How well do first-principles methods describe KBBF (KBe2(BO3)F2)?

Volume. Measurements give 11.78 Å³/atom (diffraction). Calculations give 11.6 Å³/atom with r²SCAN, 12.43 Å³/atom with SevenNet-l3i5 (machine-learned potential), 12.78 Å³/atom with MACE-MPA-0 (machine-learned potential), 12.43 Å³/atom with PBE, 11.73 Å³/atom with PET-MAD-S 1.6 (machine-learned potential) and 12.08 Å³/atom with HSE06.

Density. In the lab it is 2.41 g/cm³ (single crystal). Calculations give 2.285 g/cm³ with PBE and 2.35 g/cm³ with HSE06.

Lattice constant c. Measurements give 18.744 Å. Calculations give 19.49 Å with PBE.

Band gap. Experiment gives 8.43 eV (optical gap, UV absorption edge), 8.45 eV (optical gap, UV absorption edge) and 9.7 eV (optical gap, 7 K, lowest). Calculations give 10.93 eV with GLLB-SC, 8.55 eV with PBE0@PBE, 10.46 eV with an optimally tuned hybrid, 5.96 eV with PBEsol, 9.03 eV with GW (G0W0 from PBE), 5.71 eV with LDA, 7.78 eV with HSE06@PBE, 7.86 eV with HSE06, 6.04 eV with PBE, 5.96 eV with PBEsol+D3(BJ), 6.62 eV with r²SCAN and 6.39 eV with revPBE+D3(BJ).

Lattice constant a. In the lab it is 4.427 Å and 4.429 Å (R32 layered structure, 300 K, synchrotron powder XRD). Calculations give 4.459 Å with PBE.